compound	space group	case	theory	volume [Å^3/atom]	expt.
tetragonal Li$_2$SiN$_2$	I$\bar{4}$2d	-	r²SCAN	9	-
trigonal Ta$_6$V$_2$O$_{11}$	P$\bar{3}$m1	-	GGA-PBE	12	-
cubic Ge$_3$N$_4$	I$\bar{4}$3d	-	r²SCAN	11	-
hexagonal KCoH$_3$	P6$_3$/mmc	-	r²SCAN	12	-
orthorhombic KMnGaF$_7$	Imma	-	r²SCAN+U	14	-
trigonal RuReCl$_6$	P$\bar{3}$1m	-	r²SCAN+rVV10	23	-
monoclinic Ca$_2$FeO$_4$	P2$_1$/c	-	r²SCAN+U	12	-
rhombohedral Ca$_3$SiN$_3$	R$\bar{3}$	-	r²SCAN	15	-
elpasolite-type Rb$_2$NaAlF$_6$	-	-	r²SCAN	14	-
tetragonal LiIrSi	P4/nmm	-	GGA-PBE	16	-
tetragonal AlTaO$_4$	I4$_1$md	-	r²SCAN	10	AlTaO4 (C2/m): volume = 11.73 Å³/atom (diffraction)
ReFeB	Pnma	no spin	r²SCAN	10	-
tetragonal La$_2$Pt$_4$Bi	P4/mmm	-	GGA-PBE	23	-
orthorhombic Rb$_2$Se$_3$	Cmc2$_1$	-	GGA-PBE	36	volume = 34.02 Å³/atom (diffraction)
Ag1 Cu1 Te2 Tl2	P4/nmm	-	r²SCAN	28	-
orthorhombic Ti$_3$CoB$_2$	Amm2	-	r²SCAN	12	-